Calculated properties

HSE run on TaVCrRu [P4mm] finished: calculated energy band gap = 0.0 eV
AM05 run on Rb₃K₃Te₂F₂ [Fmmm] finished: calculated energy band gap = 2.2 eV
HSEsol run on LaInTe₂ [R3m] finished: calculated energy band gap = 0.5 eV
HISS run on ZrGaAl [Pmma] finished: calculated energy band gap = 0.0 eV
HSE run on CaIrO3-type magnesium metasilicate, uniaxial [010] strain of +2%, laterally clamped finished: calculated energy band gap = 6.7 eV; vs observed: unstrained MgSiO3 (enstatite, Pbca): band gap = 8.8 eV (300 K, normal-incidence specular reflectance)
HISS run on Ni2AuCu3 [P4/mmm] finished: calculated energy band gap = 0.0 eV
mBEEF run on Ag₂Cu₂TiTe₄ [I4̄2m], (001) in-plane biaxial strain of -1.5% finished: calculated energy band gap = 1.2 eV
HSE run on ordered Ba₀.₂Sr₀.₈O [C2/m] finished: calculated energy band gap = 4.4 eV
HSE run on Pt₃Ag [I4/mmm] finished: calculated energy band gap = 0.0 eV
r²SCAN run on Mg₃Hf₂TiIr₃Al₃ [Imm2], (001) in-plane biaxial strain of +0.75% finished: calculated energy band gap = 1.2 eV
TASK run on SnI₂ (tin diiodide) [P3m1], under +1.12% shear between [0001] and [11̄00] finished: calculated energy band gap = 2.8 eV; vs observed: unstrained SnI2 (C2/m): band gap = 2.4 eV
r²SCAN+D3(BJ) run on 3R-gallium(II) selenide finished: calculated energy band gap = 1.5 eV; vs observed: band gap = 2.0 eV